DFT results

According to DFT-PBEsol, Sn6Re6Sc (space group P6/mmm) (constrained to the ScMn6Sn6 lattice) has a calculated band gap of 0.00 eV. According to PET-OMat-S (machine-learned potential), AlGaPSb (space group R3m) has a lowest optical phonon at the zone centre (negative if imaginary) of 40.10 cm⁻¹. At the DFT-r2SCAN level, NiSr2Ge2O7 (space group P21212) shows a magnetic moment of 0.17 μB per atom. According to DFT-PBE, Al2CuCo (space group P2/m) has a volume of 12.9 Å³ per atom. At the PET-MAD-S 1.6 (machine-learned potential) level, AlPd3Pb2 (space group R-3m) (remark: without LO-TO splitting) shows a highest zone-center phonon of 266 cm⁻¹. According to DFT-r2SCAN, Al2BiLaO6 (space group P-3m1) has a calculated smallest direct gap of 2.982 eV. At the DFT-r2SCAN level, Cr2Mo5 (space group Fmmm) shows a density of states within about 0.2 eV of the Fermi level of 0.661 states/eV per atom. According to PBE+D3(BJ), Ti2N2ClBr (space group Pmm2) (remark: doubtful) has a hole mass (harmonic mean over directions) of 0.294 m_e. According to PET-MAD-S 1.6 (machine-learned potential), GaBaLiF6 (space group P312) has a lowest optical phonon at the zone centre (negative if imaginary) of 52.57 cm⁻¹. According to RPBE, GaAlS3 (space group R3c) (remark: doubtful: it includes the strain energy of another functional's geometry) has a formation energy of -0.65 eV per atom. According to DFT-PBEsol, ZrAl2SrO6 (space group P4/mmm) has an electron effective mass of 0.59 electron masses. At the DFT-r2SCAN level, TiO2-II (-3% uniaxial strain parallel to [010]) shows a volume of 10.1 Å³ per atom. When unstrained TiO2 (P42/mnm) is measured, the volume is 10.39 Å³/atom (diffraction).